First-principles data

- 10H-SiC in P3m1, uniaxial [1-100] strain of +2%: GLLB-SC calculated min. direct gap 4.318 eV; vs measured: unstrained SiC (3C, F-43m): smallest direct gap = 6.0 eV (298 K)
- rhombohedral BiSbSeTe2 in R3m: GW (G0W0@PBE) (remark: doubtful: the gap is so narrow that the bands may be crossed or inverted) calculated bandgap 0.1 eV
- trigonal CuScS2 in P3m1: HSE06 calculated min. direct gap 2.705 eV; vs measured: smallest direct gap = 2.3 eV (optical absorption)
- rhombohedral AlGaO3 in R32: PBE (remark: without LO-TO splitting) highest Γ-point phonon frequency 680 cm-1
- monoclinic Ti8Si5Ge3 in Pm: PBE minimum distance from Ti to its nearest neighbors 2.571 Å, distance from Ti to its farthest first-shell neighbor 3.104 Å
- orthorhombic CoPtGeSi in Pmc21, uniaxial [100] strain of -1.5%: PBE V/N 14 Å³/atom
- WMo3Se8 in P-6m2: rev-vdW-DF2 cell parameter a 3.303 Å, c 26.08 Å, mass density 7.439 g/cm^3, mean nearest-neighbour distance 2.541 Å
- NaTl-type AlLi: r²SCAN lowest optical phonon frequency at Γ (imaginary shown as negative) 274.2 cm-1
- cubic HfSe2 in Pa-3: rVV10 (remark: doubtful: the gap is so narrow that the bands may be crossed or inverted) calculated min. direct gap 0.165 eV; vs measured: HfSe2 (1T, P-3m1): smallest direct gap = 2.02 eV (reflectivity)
- BiScSb2S6, ultrathin sheet: PBEsol (remark: doubtful) EA 5.2 eV
- triclinic H2TeO3 in P1: PBEsol me* 0.86 m₀
- trigonal Ni2CoSi6 in P-3m1: r2SCAN+rVV10 DOS within ~0.2 eV of EF 0.140 states/eV per atom